Computed values

With DFT (r2SCAN), we obtain for the (101) surface of Nb4ZnSi (P4/mcc) (3.9 Å film) a calculated Eg of 0.0 eV.

Calculations on a (100)-oriented surface of Lu2Ni2In (P4/mbm) (slab thickness = 10.8 Å) with optPBE-vdW yield a calculated Eg of 0.0 eV.

With HISS, we obtain for a (10-10)-oriented surface of Ta2PdAl3 (P6_3/mmc) (slab thickness = 13.4 Å) a calculated Eg of 0.0 eV.

Calculations on VS2 (R3m) with HSE06+D3(BJ) (remark: doubtful) yield a calculated Eg of 0.4 eV.

With DFT (r2SCAN), we obtain for the (110) surface of Co5Si (P4/mmm) (3.6 Å film) a calculated Eg of 0.0 eV.

With GW (G0W0 from r2SCAN), we obtain for a sheet of TeSe2 (C2) (2 layers) a calculated Eg of 2.6 eV.

Calculations on Li2TlCl3 (P-4m2) with hybrid DFT (HSE06) yield a calculated Eg of 4.8 eV.

Calculations on a (11-20)-oriented surface of MgPb3SnS5 (R3m) (slab thickness = 6.1 Å) with DFT (PBEsol) yield a calculated Eg of 0.4 eV.

Calculations on KLaCdF6 (P-6) with DFT (r2SCAN) yield a calculated Eg of 5.8 eV.

With hybrid DFT (HSE06), we obtain for a (11-20)-oriented surface of In4N3As (P3m1) (slab thickness = 9.2 Å) a calculated Eg of 0.2 eV.

Calculations on a (110)-oriented surface of Sc3Rh2Al (P4/mmm) (slab thickness = 9.1 Å) with HISS+SOC yield a calculated Eg of 0.0 eV.

Calculations on a (100)-oriented surface of SrScAs (P4/nmm) (slab thickness = 19.1 Å) with hybrid DFT (HSE06) yield a calculated Eg of 0.0 eV.

With hybrid DFT (HSE06), we obtain for a (10-10)-oriented surface of Ti2Si (P6_3/mmc) (slab thickness = 3.8 Å) a calculated Eg of 0.0 eV.

With hybrid DFT (HSE06), we obtain for a (010)-oriented surface of MnP-type WP (Pnma) (slab thickness = 8.1 Å) a calculated Eg of 0.0 eV. In experiments on bulk WP (Pnma), the band gap is 0 eV (a metal, no gap).

Calculations on a (101)-oriented surface of HfCoGe2 (P4/nmm) (slab thickness = 10.4 Å) with hybrid DFT (HSE06) yield a calculated Eg of 0.0 eV.

Calculations on a (10-10)-oriented surface of Al3AsSb2 (P6_3mc) (slab thickness = 11.0 Å) with HSEsol yield a calculated Eg of 1.3 eV.

With hybrid DFT (HSE06), we obtain for a (100)-oriented surface of NaBeP (P4/nmm) (slab thickness = 11.2 Å) a calculated Eg of 2.0 eV.

With HSE06+D3(BJ), we obtain for ordered ZrS0.5Se1.5 (Pmn2_1) a calculated Eg of 1.2 eV.

Calculations on PdTeO3 (C2/m) with DD-RSH-CAM yield a calculated Eg of 3.0 eV.

Calculations on the (11-20) surface of KNCO (R3m) (8.3 Å film) with r2SCAN+rVV10 yield a calculated Eg of 4.8 eV.

With DFT-LDA, we obtain for a (100)-oriented surface of CsRb2MgBr5 (Immm) (slab thickness = 10.5 Å) a calculated Eg of 3.2 eV.

With HSEsol, we obtain for a (110)-oriented surface of IrPtNi3Al5 (P4mm) (slab thickness = 8.2 Å) a calculated Eg of 0.0 eV.

Calculations on AgCu4Al2 (I4/mmm) with hybrid DFT (HSE06) yield a calculated Eg of 0.0 eV.

Calculations on the (110) surface of CaY2Au2CuIn3 (Amm2) (7.1 Å film) with HISS yield a calculated Eg of 0.0 eV.

Calculations on a (001)-oriented surface of Cs2PdH2 (Pnnm) (slab thickness = 10.8 Å) with HISS+SOC yield a calculated Eg of 2.4 eV.

With DFT (PBEsol), we obtain for a (010)-oriented surface of Cd3S2Se (Cc) (slab thickness = 10.9 Å) a calculated Eg of 1.3 eV.

With hybrid DFT (HSE06), we obtain for Zn3CuO4 (Pm-3m) a calculated Eg of 0.0 eV.

With r2SCAN+rVV10, we obtain for a (111)-oriented surface of Ni2As (Fm-3m) (slab thickness = 15.6 Å) a calculated Eg of 0.0 eV.

With DFT (r2SCAN), we obtain for ScRhAu2 (I-4m2) a calculated Eg of 0.0 eV.

Calculations on a (010)-oriented surface of PtGeTe (Pca2_1) (slab thickness = 12.6 Å) with hybrid DFT (HSE06) yield a calculated Eg of 0.2 eV.

With hybrid DFT (HSE06), we obtain for Mg4Rh5Ge (P4/mmm) a calculated Eg of 0.0 eV.

With HISS, we obtain for a 2D form of GeC (P2/m) (3-layer stack) a calculated Eg of 0.7 eV.